Calculated properties

r²SCAN+SOC predicts that Br2 Li1 Rb1 [Immm, No. 71] (-1.5% uniaxial strain along [100]) has a volume of 31.3 Å³ per atom. In the lab, unstrained Br2 Li1 Rb1 (Cmcm) shows a volume of 31.56 Å³/atom (diffraction).